Calculated properties

Within r2SCAN meta-GGA, Ag2MoTe4O12 (C2/c) is found to have a volume of 15 Å3/atom. Experiment gives it a volume of 14.84 Å³/atom (293 K, diffraction). Within r2SCAN meta-GGA, FeCoGe2 (P2_1) is found to have a volume of 12 Å3/atom. tungsten phosphide (I4_1md) was studied in r2SCAN meta-GGA, where its volume equals 14 Å3/atom. Experimentally, WP (Pnma) has a volume of 14.39 Å³/atom (diffraction). orpiment (arsenic trisulfide) was studied in r²SCAN+rVV10, where its volume equals 24 Å3/atom. When it is measured, the volume is 23.38 Å³/atom (diffraction).